We ran PET-OMat-S (machine-learned potential) on K3MnCl5 [I4/mcm] and found that its E_f is -1.84 eV atom⁻¹. We ran EV93 on Co3 Se6 V1 [R-3, #148] and found that its net magnetization is 0.20 μ_B/atom. We ran r2SCAN+rVV10 on Cr10 Re1 W1 [P-1, #2] ((001)-plane biaxial strain: +1%) and found that its mean atomic volume is 12.1 Å³/atom. When CsInCdCl6 [P312] is calculated with PET-OMAD-S (machine-learned potential), the mean atomic volume is 33.0 Å³/atom. We ran DFT-r2SCAN on La2YBiTe2 [Imm2] (+1.2% uniaxial strain along [001]) and found that its unit cell dimension a is 4.509 Å, its b lattice parameter is 6.463 Å, its cell length c is 13.84 Å, its theoretical density is 6.844 g/cm3, its mean nearest-neighbour distance is 3.185 Å and its min. Te–1NN distance is 3.147 Å. We ran DFT-r2SCAN on Cr2 Pt9 Ti1 [P4/mmm, #123] and found that its mean density of states in a window of roughly ±0.4 eV centred on EF is 0.846 states/eV per atom, its spin polarization P close to the Fermi level is 44.09 %, its isotropic shear modulus μ (Hill approximation) is 101.7 GPa, its polycrystalline Young's modulus (Hill) is 268.0 GPa, its elastic stiffness constant C11 is 353.8 GPa and its elastic stiffness constant C12 is 192.7 GPa. When Sr2CdAsSb [Cmc21] is calculated with DFT-PBEsol, the E_f is -0.91 eV atom⁻¹. When Ge1 Sb2 Se2 Te2 [R-3m, #166] is calculated with DFT-r2SCAN, the unit cell dimension a is 4.155 Å, the cell length c is 37.70 Å, the theoretical density is 6.445 g/cm3 and the mean nearest-neighbour distance is 2.893 Å. When C3H9ClSi [P21/m, #11] is calculated with rVV10, the mean atomic volume is 10.7 Å³/atom. Measurements on it find a volume of 11.72 Å³/atom (157 K, diffraction). We ran SevenNet-l3i5 (machine-learned potential) on Cr1 N4 Ru1 Ti2 [P-6m2, #187] (remark: without LO-TO splitting) and found that its highest Γ-point phonon frequency is 577 cm⁻¹. When C2 In2 V1 Zr3 [P3m1, #156] is calculated with SevenNet-l3i5 (machine-learned potential), the isotropic shear modulus μ (Hill approximation) is 46.29 GPa, the polycrystalline Young's modulus (Hill) is 122.1 GPa, the elastic stiffness constant C11 is 189.9 GPa, the elastic stiffness constant C12 is 87.51 GPa, the elastic stiffness constant C13 is 71.56 GPa and the elastic stiffness constant C33 is 171.7 GPa. We ran DFT-HSE06 on Ga8 N7 Sb1 [I-42m, #121] (remark: doubtful) and found that its calculated Eg is 0.27 eV. We ran PET-OMat-S (machine-learned potential) on Cu6 Nb2 Pt1 Ti1 [P4mm, #99] (remark: without LO-TO splitting) and found that its highest Γ-point phonon frequency is 248 cm⁻¹. When Co1 Pd4 Zn1 [P4/mmm, #123] (pressure: 6 GPa) is calculated with DFT-HSE06, the mean density of states in a window of roughly ±0.2 eV centred on EF is 0.283 states/eV per atom, the spin polarization P close to the Fermi level is -27.81 % and the largest on-site spin moment is 2.445 μ_B. When La4Al2O [I4/mmm] is calculated with MACE-MPA-0 (machine-learned potential), the bulk elastic modulus is 50 GPa. We ran DFT-PBEsol on Zr6SnPb [Pm-3] and found that its mean atomic volume is 21.7 Å³/atom. We ran rVV10 on SnMo2S4Te2 [Cm] and found that its mean atomic volume is 24.1 Å³/atom. We ran DFT-PBEsol on B2 Cu3 Y1 [P6/mmm, #191] and found that its E_f is 0.00 eV atom⁻¹. We ran DFT-PBEsol on stannite Cu2ZnSiTe4 [I-42m] (-3% biaxial strain in the (110) plane) and found that its energy difference ΔE with respect to the unstrained lattice is 16.04 meV/atom and its average in-plane stress (σxx + σyy)/2 (tensile > 0) is -3.271 GPa. We ran DFT-PBEsol on O12 Sc6 W1 [R-3, #148] (pressure: 1.5 GPa) (remark: doubtful) and found that its effective mass of electrons is 3.98 mₑ. When Cu8Sn3 [C2/m] is calculated with SevenNet-0 (machine-learned potential), the min. optical phonon freq. at Γ (imag. as negative) is 41.18 cm⁻¹. We ran r2SCAN+rVV10 on SnMo2Se2Te4 [P3m1] and found that its calculated Eg is 0.00 eV. When Bi2 Sb4 Se1 Te8 [Cm, #8] ((001)-plane biaxial strain: +3.6%) is calculated with r2SCAN+D3(BJ), the energy difference ΔE with respect to the unstrained lattice is 17.80 meV/atom and the average in-plane stress (σxx + σyy)/2 (tensile > 0) is 2.304 GPa. We ran DFT-HSE06 on Co2B [I4/mcm] (remark: doubtful: the cells may differ in a second way, such as a distortion that only some of them made, so their differences needn't come from the stated change) and found that its mean density of states in a window of roughly ±0.2 eV centred on EF is 0.203 states/eV per atom, its spin polarization P close to the Fermi level is -23.42 % and its largest on-site spin moment is 1.659 μ_B. In experiments on it, the ordered moment is 0.81 μB (single crystal, for Co, magnetometry). We ran DFT-PBEsol on Co1 Fe3 Si4 [R3, #146] and found that its shear sound speed (polycrystalline) is 4.470 km/s and its θD from the mean sound velocity is 671.5 K. We ran PET-MAD-S 1.6 (machine-learned potential) on Cd3 Mg1 S2 Se2 [R3m, #160] ((0001)-plane biaxial strain: +2%) and found that its energy difference ΔE with respect to the unstrained lattice is 6.396 meV/atom and its average in-plane stress (σxx + σyy)/2 (tensile > 0) is 2.387 GPa. When Ba1 Cs2 Ir1 O4 [I-4m2, #119] is calculated with DFT-r2SCAN (remark: not the ground state), the effective mass of electrons is 1.73 mₑ. We ran DFT-HSE06 on Cd4 O1 S3 [Pmn21, #31] (-3% axial strain in the [100] direction) and found that its calculated direct band gap is 1.689 eV, its energy difference ΔE with respect to the unstrained lattice is 3.560 meV/atom and its uniaxial tensile stress (negative in compression) is -1.636 GPa. When Ag3 Fe3 Mn2 Pt4 [P2/m, #10] is calculated with DFT-PBEsol, the E_f is 0.09 eV atom⁻¹. We ran DFT-PBEsol on As1 Na1 O6 Sc2 [R3, #146] and found that its min. optical phonon freq. at Γ (imag. as negative) is 138.0 cm⁻¹, its ⟨ε∞⟩ is 4.204, its isotropically averaged refractive index n(λ → ∞) is 2.050 and its signed birefringence (nε − nω) is -0.050. When Ir2 Ru1 Ti1 [P4/mmm, #123] is calculated with DFT-PBEsol, the calculated Eg is 0.00 eV. When C4 Ni1 S8 Ta8 [R-3m, #166] ((0001)-plane biaxial strain: +1%) is calculated with DFT-PBEsol, the (0001) out-of-plane strain is -0.773 %.